[PBEsol] Al3Sc (Pm-3m), L12 structure, under a constant hydrostatic pressure of 4 GPa: a-axis lattice constant = 4.019 Å; vs measured: Al3Sc (L12 ordered cubic, Pm-3m) at ambient pressure: a = 4.103 Å (300 K)
[PBEsol] Li/Ti co-substituted wurtzite GaN with cation-site fractions of 8.33% Li and 16.7% Ti, stress-free, Ga36Ti8Li4N48 SQS supercell, one configuration (remark: not checked against measurements): unit-cell parameter a = 3.209 Å, c-axis lattice parameter = 5.156 Å
[LDA] 8-formula-unit BaTiO3 perovskite supercell with 2 Bi substituted for Ba and 2 Sc for Ti, SG Cm, 1 SQS, stress = 0, pseudocubic a ≤ b ≤ c (remark: not checked against measurements): cell parameter a = 3.950 Å, b-axis length = 3.950 Å, c-axis lattice constant = 4.059 Å, cell volume per formula unit = 63.33 Å3, mean interoctahedral B–X–B bond angle = 169.7 °, maximum absolute deviation of the lattice angles α, β, γ from 90° = 0.4 °
[LDA] Zn-W codoped zincblende GaN with 37.5% and 12.5% of the cations replaced, respectively, stress-free, Ga24Zn18W6N48 SQS supercell, one configuration (remark: not checked against measurements): unit-cell parameter a = 4.521 Å